First-principles data

[PET-OMat-S (machine-learned potential)] BGa2AlN4 [P-42m]: incompressibility = 209 GPa
[r²SCAN] hexagonal PtSn: cell volume per atom = 20.3 Å³ per atom; vs experiment: volume 19.78 Å³/atom (diffraction)
[LDA (VWN)] AlGeLa [I4_1md] (remark: doubtful): DOS near EF (about ±0.2 eV) = 0.204 states/eV per atom
[GGA-PBEsol] cubic SrF2 [Fm-3m] (remark: without LO-TO splitting): highest optical phonon frequency at Γ = 284 cm^-1; vs experiment: highest zone-centre phonon 383 cm⁻¹ (fluorite, 300 K)
[PBEsol on HSE06 bands + spin-orbit coupling] OZn [F-43m]: isotropic average of the electron mobility at T = 300 K = 311.7 cm²/Vs, μe along the stress axis at 300 K = 311.7 cm²/Vs, average μe perpendicular to the stress direction at T = 300 K = 311.7 cm²/Vs; vs experiment: OZn (zincite, P63mc): electron mobility 200 cm²/(V s) (lattice mobility)
[GGA-PBEsol] HfTaC2 [P4/nmm]: C33 = 671.5 GPa, C44 = 192.8 GPa, Hill-averaged Poisson ratio = 0.199, aggregate compressional wave velocity VP = 6.540 km s⁻¹, isotropic aggregate VS = 4.009 km s⁻¹, Debye temperature from elastic wave velocities = 583.3 K
[GGA-PBEsol] zinc blende CSi: total energy with respect to the P63mc structure (form 1) = 1.09 meV atom⁻¹
[GW (G₀W₀@PBE)] AlInSb2 [P3m1]: calculated E_gap = 1.05 eV
[GGA-PBEsol] TeZn [F-43m], -0.8% equibiaxial strain in (001): G_VRH = 24.19 GPa, VRH Young's modulus = 63.09 GPa, total energy per atom referenced to zero strain = 1.129 meV atom⁻¹, Hill-averaged Poisson ratio = 0.304, aggregate compressional wave velocity VP = 3.854 km s⁻¹; vs experiment: unstrained TeZn (F-43m): shear modulus 23.4 GPa, Young's modulus 60 GPa (polycrystal, 298 K), Poisson's ratio 0.3, longitudinal speed of sound 3.8 km/s (298 K)
[rev-vdW-DF2] AsLi3 [Fm-3m]: calculated minimum direct band gap = 2.336 eV
[RPBE] NTaTi [P3m1], constrained to the TiWN lattice: DOS near EF (about ±0.2 eV) = 0.261 states/eV per atom, ⟨vF⟩ = 4.009 10⁵ m/s
[GGA-PBE] alpha-Li2O: cell volume per atom = 8.3 Å³ per atom; vs experiment: volume 8.23 Å³/atom (diffraction)
[GGA-PBEsol] zinc-blende BP [F-43m], +1.2% uniaxial strain along [111]: G_VRH = 161.1 GPa, VRH Young's modulus = 363.6 GPa, total energy per atom referenced to zero strain = 2.069 meV atom⁻¹, tension-positive uniaxial stress = 4.805 GPa, Hill-averaged Poisson ratio = 0.129; vs experiment: unstrained BP (F-43m): shear modulus 136 GPa, Young's modulus 324 GPa, Poisson's ratio 0.19
[GLLB-SC] α-NaFeO2-type BiKS2: CBM effective mass = 0.32 m_0
[SCAN] InAlN2 [R-3m] (remark: doubtful): directionally averaged hole effective mass (harmonic mean) = 0.687 m_0
[GGA-PBE] HfN4Nb2Zr [Cmmm] (remark: doubtful: it includes the strain energy of another functional's geometry): formation energy from the elements = -1.37 eV per atom
[GGA-PBEsol] AsGaInSb [P4mm]: calculated E_gap = 0.00 eV
[HSE06@PBE] CdMgTe2 [P-4m2]: calculated E_gap = 2.27 eV
[GGA-PBEsol] Au [Fm-3m]: DOS near EF (about ±0.2 eV) = 0.285 states/eV per atom, ⟨vF⟩ = 13.34 10⁵ m/s, G_VRH = 23.66 GPa, VRH Young's modulus = 67.91 GPa, C11 = 192.6 GPa, C12 = 166.1 GPa; vs experiment: shear modulus 28 GPa (hard), Young's modulus 80 GPa, C11 186 GPa (fcc), C12 162.98 GPa (single crystal, 296.5 K)
[r²SCAN] HfSi2Ti [P4/mmm]: formation energy from the elements = -0.50 eV per atom
[GGA-PBEsol] zinc blende SZn [F-43m], uniaxial [111] strain of +0.5%: cell length a = 5.363 Å, crystallographic density Dx = 4.195 g cm⁻³, average nearest-neighbour interatomic distance = 2.322 Å, min. Zn–1NN distance = 2.322 Å, longest Zn–neighbour distance in the first coordination sphere = 2.325 Å, average lateral strain = -0.123 %; vs experiment: unstrained SZn (sphalerite, F-43m): density 4.088 g/cm³ (at STP); unstrained SZn (zincblende, F-43m): a = 5.409 Å (pure end member of linear composition fit)
[LAK] Ca3NSb [Pm-3m]: cell volume per atom = 23.3 Å³ per atom; vs experiment: volume 22.87 Å³/atom (diffraction)
[LAK] Li2O2Pd [Immm], uniaxial strain ∥ [010]: -2.25%, transverse dimensions constant: CBM effective mass = 0.95 m_0
[PET-OMat-S (machine-learned potential)] N3Nb2V [P-6m2]: formation energy from the elements = -1.12 eV per atom